DFT results

- C9H14F6N3P (P-1, no. 2): HSE calculated direct band gap 5.78 eV, calculated band gap including spin-orbit coupling 5.76 eV
- La2PtGa2 (C2/m, no. 12): r²SCAN Ga–Ga nearest-neighbor distance 2.44 Å, Pt–Ga nearest-neighbor distance 2.58 Å, La–Pt nearest-neighbor distance 3.10 Å
- FeCo3Sb12 (R-3, no. 148): r²SCAN Sb 5p PDOS per atom integrated over occupied states 3.3, occupied Sb 5p band centre relative to E_F -3.10 eV
- ScGa2 (P6/mmm): r²SCAN Bader volume averaged over Sc sites 12.0 Å^3, Bader volume averaged over Ga sites 20.2 Å^3
- hohmannite (Fe2O(SO4)2·8H2O): r2SCAN+U+rVV10 shear elastic modulus 15.7 GPa, E 41.0 GPa, Poisson coefficient 0.31, D_calc 2.35 g/cm³, bulk modulus 33.8 GPa, A^U 1.1; vs observed: density 2.2 g/cm³ (hohmannite, triclinic, specific gravity of mineral)
- Sr4PtAg (C2/c, no. 15): r²SCAN average partial charge on strontium by Bader partitioning 1.14 e, average partial charge on platinum by Bader partitioning -2.39 e, average partial charge on silver by Bader partitioning -2.16 e
- Ca2Pd4Si3 (Cmce, no. 64): r²SCAN Pd 4d PDOS per atom integrated over occupied states 9.4, occupied Pd 4d band centre relative to E_F -3.87 eV, Si 3p PDOS per atom integrated over occupied states 3.1, occupied Si 3p band centre relative to E_F -3.58 eV
- Ba3Sb2O (Pbam, no. 55): r2SCAN+rVV10 shifted to the HSE06 gap calculated offset of the absorption onset above the band gap 0.31 eV, direct absorption edge (α = 10 μm⁻¹) 1.93 eV, direct contribution to the absorption coefficient at 589 nm 8.2 per μm, ideal solar cell efficiency for a 0.5 μm thick absorber with direct absorption only 24.1 %
- ZrNbFe (Amm2): r²SCAN calculated band gap 0.0 eV
- C14H10N6O4Zn (Cc, no. 9): r2SCAN+rVV10 main component V_zz of the EFG tensor at Zn 2.40 ×10²¹ V/m², asymmetry parameter of the electric field gradient at Zn 0.30, Zn quadrupolar coupling magnitude 7.09 MHz, Zn NQR frequency ν_NQR (highest line) 2.09 MHz
- BaGa2SiSe6 (P1): r2SCAN with spin–orbit coupling r²SCAN energy gap with spin-orbit interaction 2.52 eV; vs observed: BaGa2SiSe6 (alloy, R3): band gap 2.88 eV
- NaSrPu2Te4 (P2/m): r2SCAN+rVV10 density of states at the Fermi level with spin-orbit coupling 0.68 per eV per atom
- CrMnFeGe (F-43m): r²SCAN normalized volume derivative of the magnetic moment, (V/M)(dM/dV) 1.17, bulk modulus 135 GPa
- TiMo15 (Cmmm, no. 65): r²SCAN unscreened intraband plasma energy 7.43 eV, lowest of the three principal unscreened plasma energies 7.20 eV, lowest bulk plasmon energy 11.16 eV, −Re(ε)/Im(ε) at a wavelength of 633 nm 0.02, percentage of solar radiation absorbed by an opaque slab 33 %, visible transmittance T_vis at a film thickness of 10 nm 14 %
- C12H10O2S2 (P21/c): r2SCAN+rVV10 b-axis hole mass m_h,b 4.5 m_e, m_h* (12° from a*) 6.8 m_e, effective hole mass along a direction tilted 12° from the c axis 16 m_e
- TiPd6Sb (P4/mmm, no. 123): r²SCAN elastic constant C11 260 GPa, elastic constant C12 118 GPa, elastic constant C13 148 GPa, elastic constant C33 248 GPa, elastic constant C44 89.0 GPa, elastic constant C66 44.6 GPa
- HoPaS4 (P2/m, no. 10): r2SCAN+rVV10 ΔE_f -2.0 eV/atom
- MnNbF6 (Fm-3m): HSE largest sphere-integrated Mn moment magnitude 4.26 μ_B, largest sphere-integrated Nb moment magnitude 0.48 μ_B
- C7H6BrCl (Pna2_1, no. 33): r2SCAN+rVV10 main component V_zz of the EFG tensor at Br 72.8 ×10²¹ V/m², asymmetry parameter of the electric field gradient at Br 0.08, Br quadrupolar coupling magnitude 543 MHz, Br NQR frequency ν_NQR (highest line) 272 MHz, main component V_zz of the EFG tensor at Cl 33.9 ×10²¹ V/m², asymmetry parameter of the electric field gradient at Cl 0.03
- CsCu2MoBr8 (C2/m, no. 12): r2SCAN+U+rVV10 N(E_F) 0.25 per eV per atom
- Zr12AgAl3 (P4/mmm, no. 123): r²SCAN imaginary part of the dielectric constant due to interband transitions at 3 eV 15, imaginary part of the dielectric constant due to interband transitions at 5 eV 6.2
- Sc2S2IBr (Pmm2, no. 25): r2SCAN+rVV10 Sc 3d PDOS per atom integrated over occupied states 1.6, S 3p PDOS per atom integrated over occupied states 4.8, sulfur 3p band centre (filled states only, valence band top at zero) -2.41 eV, I 5p PDOS per atom integrated over occupied states 5.3, iodine 5p band centre (filled states only, valence band top at zero) -1.49 eV, Br 4p PDOS per atom integrated over occupied states 5.4
- ErCu(TeO3)2Cl (P2_1/c, no. 14): r2SCAN+U mean atomic volume 16 Å³/atom; vs observed: volume 16.42 Å³/atom (293 K, diffraction)
- AgZn4Ga (C2/m, no. 12): r²SCAN elastic constant C46 -2.6 GPa